DFT results

DFT-LDA predicts that Al4PAs3 (P3m1, #156) (remark: without LO-TO splitting) has a maximum zone-center phonon frequency (no LO-TO splitting) of 437 cm⁻¹.
DFT (PBE) gives zabuyelite (Li2CO3) (C2/c, #15) (under biaxial strain of -1.5% in the (100) plane) (remark: without LO-TO splitting) a maximum zone-center phonon frequency (no LO-TO splitting) of 1457 cm⁻¹. Experimentally, unstrained Li2CO3 (C2/c) has a highest zone-centre phonon of 1468 cm⁻¹ (powder, ATR infrared spectroscopy).
DFT (PBE) predicts that Cu2O (Pn-3m, #224) (remark: without LO-TO splitting) has a maximum zone-center phonon frequency (no LO-TO splitting) of 618 cm⁻¹. In the lab, it shows a highest zone-centre phonon of 79 meV (Γ4- (Γ15-) mode).
PET-OMAD-S (machine-learned potential) gives L12 Pd3Au (Pm-3m) (-2% biaxial strain in the (110) plane) (remark: without LO-TO splitting) a maximum zone-center phonon frequency (no LO-TO splitting) of 223 cm⁻¹.
EAM (force field) predicts that TiMoCo6 (P-6m2, #187) (remark: without LO-TO splitting) has a maximum zone-center phonon frequency (no LO-TO splitting) of 320 cm⁻¹.
rev-vdW-DF2 gives BN (P-6m2) (+1% biaxial strain in the (0001) plane) (remark: without LO-TO splitting) a maximum zone-center phonon frequency (no LO-TO splitting) of 1291 cm⁻¹. Experimentally, unstrained BN (hexagonal layered (h-BN), P63/mmc) has a highest zone-centre phonon of 1365 cm⁻¹ (powder, Raman spectroscopy).
rVV10 predicts that TiCoCl6 (R3) (remark: without LO-TO splitting) has a maximum zone-center phonon frequency (no LO-TO splitting) of 313 cm⁻¹.
PET-OMat-S (machine-learned potential) gives SrAlGe (P-6m2) (remark: without LO-TO splitting) a maximum zone-center phonon frequency (no LO-TO splitting) of 347 cm⁻¹.
DFT (PBEsol) gives SrO (P6_3/mmc, #194) (remark: without LO-TO splitting) a maximum zone-center phonon frequency (no LO-TO splitting) of 470 cm⁻¹. In experiments on SrO (Fm-3m), the highest zone-centre phonon is 227 cm⁻¹ (infrared dielectric response).
MACE-MPA-0 (machine-learned potential) predicts that KTiZr2O6 (P4/mmm) (remark: without LO-TO splitting) has a maximum zone-center phonon frequency (no LO-TO splitting) of 816 cm⁻¹.
MEAM (force field) predicts that dhcp Al (under an applied pressure of 3 GPa) (remark: without LO-TO splitting) has a maximum zone-center phonon frequency (no LO-TO splitting) of 332 cm⁻¹.
SevenNet-l3i5 (machine-learned potential) predicts that RuNi5Cu (P-6m2, #187) (remark: without LO-TO splitting) has a maximum zone-center phonon frequency (no LO-TO splitting) of 306 cm⁻¹.
CHGNet 0.3.0+D3(BJ) (machine-learned potential) predicts that zinc-blende SiGe (F-43m, #216) (remark: without LO-TO splitting) has a maximum zone-center phonon frequency (no LO-TO splitting) of 278 cm⁻¹. Experiment gives Si0.5Ge0.5 (diamond-type random alloy, Fd-3m) a highest zone-centre phonon of 490 cm⁻¹ (film, 300 K, Raman scattering).
DFT (PBEsol) gives a sheet of AlCl3 (+1% biaxial strain in its plane) (remark: without LO-TO splitting) a maximum zone-center phonon frequency (no LO-TO splitting) of 483 cm⁻¹.
GFN1-xTB (tight binding) predicts that InGaN2 (P3m1, #156) (remark: without LO-TO splitting) has a maximum zone-center phonon frequency (no LO-TO splitting) of 466 cm⁻¹.
CHGNet 0.3.0 (machine-learned potential) predicts that a two-dimensional (2D) nanosheet of MoSSe (remark: without LO-TO splitting) has a maximum zone-center phonon frequency (no LO-TO splitting) of 380 cm⁻¹.